Calculated properties

formula  space group  case  functional  result  lab value
rhombohedral Al1 La2 O6 Y1  R-3, no. 148  -  DFT (LDA)  density 6.478 g/cm³; mean distance to the nearest neighbour 2.028 Å; lattice constant a 5.697 Å; lattice constant c 13.40 Å; mean distance from the Y site to its 6 nearest neighbours 2.190 Å  -
rhombohedral Ga10 Mo1 Nb1  R-3, no. 148  -  DFT-PBEsol  density 7.715 g/cm³; mean distance to the nearest neighbour 2.678 Å; lattice constant a 5.072 Å; lattice constant c 25.68 Å; mean distance from the Ga site to its 12 nearest neighbours 2.840 Å  -
rhombohedral Al1 Cu3 Ni1  R3m, no. 160  -  DFT-PBE  density 7.399 g/cm³; mean distance to the nearest neighbour 2.547 Å; lattice constant a 2.633 Å; lattice constant c 30.98 Å; mean distance from the Ni site to its 12 nearest neighbours 2.578 Å  -
orthorhombic La1 Li1 P2 Pb1  Pmmm, no. 47  -  DFT-PBEsol  density 6.483 g/cm³; mean distance to the nearest neighbour 2.675 Å; lattice constant a 4.029 Å; lattice constant b 4.127 Å; lattice constant c 6.393 Å; mean distance from the Pb site to its 8 nearest neighbours 2.903 Å  -
hexagonal P1 W1  P6_3/mmc, no. 194  -  DFT-PBEsol  density 12.54 g/cm³; mean distance to the nearest neighbour 2.448 Å; lattice constant a 3.197 Å; lattice constant c 6.431 Å; shortest distance from W to another atom 2.448 Å  P1 W1 (MnP type, Pnma): density 12.06 g/cm³ (direct density measurement)
orthorhombic Hf2 O6 Pb1 Sr1  Amm2, no. 38  -  DFT-PBE  density 8.541 g/cm³; mean distance to the nearest neighbour 2.146 Å; lattice constant a 8.314 Å; lattice constant b 5.868 Å; lattice constant c 5.959 Å; mean distance from the Pb site to its 12 nearest neighbours 2.992 Å  -
half-Heusler YAuSn  F-43m  -  DFT-PBE  density 8.792 g/cm³; mean distance to the nearest neighbour 2.917 Å; lattice constant a 6.736 Å; mean distance from the Y site to its 4 nearest neighbours 2.917 Å  -
galena (PbS)  Fm-3m  -  DFT-PBEsol  density 7.748 g/cm³; mean distance to the nearest neighbour 2.949 Å; lattice constant a 5.898 Å; mean distance from the Pb site to its 6 nearest neighbours 2.949 Å  density 7.58 g/cm³ (galena, specific gravity), a = 5.924 Å (galena)
cubic Cd3 Ta1  Pm-3m, no. 221  -  DFT-PBE  density 10.91 g/cm³; mean distance to the nearest neighbour 3.032 Å; lattice constant a 4.289 Å; mean distance from the Cd site to its 12 nearest neighbours 3.032 Å  -
cubic SrF2  -  -  DFT-PBE  density 4.137 g/cm³; mean distance to the nearest neighbour 2.539 Å; lattice constant a 5.864 Å; mean distance from the Sr site to its 8 nearest neighbours 2.539 Å  density 4.24 g/cm³ (fluorite), a = 5.781 Å (fluorite)
hexagonal YAlO3  P63/mmc  -  DFT-PBEsol  density 4.665 g/cm³; mean distance to the nearest neighbour 1.931 Å; lattice constant a 3.444 Å; lattice constant c 11.36 Å; mean distance from the Al site to its 5 nearest neighbours 1.916 Å  a = 3.678, c = 10.52 Å (hexagonal); YAlO3 (Pnma): density 5.37 g/cm³ (298 K, Ce-activated)
Heusler MnRu2Si  Fm-3m, no. 225  (001) plane strained biaxially by -1.5%  DFT-PBEsol  density 9.618 g/cm³; mean distance to the nearest neighbour 2.520 Å; shortest distance from Si to its first shell of neighbours 2.520 Å; longest distance from Si to its first shell of neighbours 2.520 Å; strain normal to the (001) plane 1.542 %  -
hexagonal C1 W1  P6_3mc, no. 186  -  DFT-PBEsol  density 13.12 g/cm³; mean distance to the nearest neighbour 1.974 Å; lattice constant a 3.092 Å; lattice constant c 5.984 Å; mean distance from the C site to its 4 nearest neighbours 2.035 Å  C1 W1 (hexagonal, P-6m2): density 15.77 g/cm³ (X-ray density)
trigonal Ir2 Rh1  P-3m1, no. 164  -  DFT-PBE  density 18.83 g/cm³; mean distance to the nearest neighbour 2.721 Å; lattice constant a 2.725 Å; lattice constant c 6.681 Å; mean distance from the Ir site to its 12 nearest neighbours 2.725 Å  -
trigonal C2 Si1 Ta1  P3m1, no. 156  P3m1-type order, 38% pairs of dissimilar atoms  DFT-PBE  density 7.776 g/cm³; mean distance to the nearest neighbour 1.971 Å; lattice constant a 3.231 Å; lattice constant c 22.02 Å  -
HgZnO2  P3m1  -  DFT-PBE  density 8.284 g/cm³; mean distance to the nearest neighbour 2.042 Å; lattice constant a 3.404 Å; lattice constant c 5.954 Å; mean distance from the Hg site to its 4 nearest neighbours 2.272 Å  -
Ba  I4/mmm  -  DFT-PBEsol  density 3.908 g/cm³; mean distance to the nearest neighbour 4.232 Å; lattice constant a 4.894 Å; lattice constant c 4.872 Å; shortest distance from Ba to another atom 4.232 Å  Ba (Im-3m): density 3.59 g/cm³
trigonal As2 Cd2 Sr1  P-3m1, no. 164  -  DFT-PBEsol  density 6.121 g/cm³; mean distance to the nearest neighbour 2.797 Å; lattice constant a 4.441 Å; lattice constant c 7.343 Å; mean distance from the As site to its 7 nearest neighbours 2.912 Å  a = 4.46, c = 7.42 Å
B2 TiAl  Pm-3m  -  DFT-PBE  density 3.844 g/cm³; mean distance to the nearest neighbour 2.759 Å; lattice constant a 3.186 Å; shortest distance from Al to another atom 2.759 Å  TiAl (P4/mmm): density 3.9 g/cm³
trigonal Ge1 N2 Zn1  P3m1, no. 156  -  DFT-PBE  density 5.752 g/cm³; mean distance to the nearest neighbour 1.894 Å; lattice constant a 3.214 Å; lattice constant c 5.358 Å; mean distance from the Ge site to its first shell of neighbours 1.796 Å  -
ScNbO4  P21  -  DFT-PBEsol  density 5.183 g/cm³; mean distance to the nearest neighbour 2.000 Å; lattice constant a 5.006 Å; lattice constant b 5.049 Å; lattice constant c 5.196 Å; β of the conventional cell 99.99 °  -
WSe3  P4/nmm  -  DFT-PBE  density 4.595 g/cm³; mean distance to the nearest neighbour 2.359 Å; lattice constant a 6.702 Å; lattice constant c 6.770 Å; mean distance from the Se site to its first shell of neighbours 2.415 Å  -
orthorhombic B4 Mg1 Ti1  Pmmm, no. 47  -  DFT-PBEsol  density 3.615 g/cm³; mean distance to the nearest neighbour 1.964 Å; lattice constant a 3.047 Å; lattice constant b 3.298 Å; lattice constant c 5.276 Å; mean distance from the Ti site to its 12 nearest neighbours 2.402 Å  -
cubic N1 W1  Fm-3m, no. 225  -  DFT-PBEsol  density 16.41 g/cm³; mean distance to the nearest neighbour 2.155 Å; lattice constant a 4.311 Å; shortest distance from W to another atom 2.155 Å  a = 4.12 Å (cubic, powder X-ray diffraction); N1 W1 (phase not stated): density 15940 kg/m³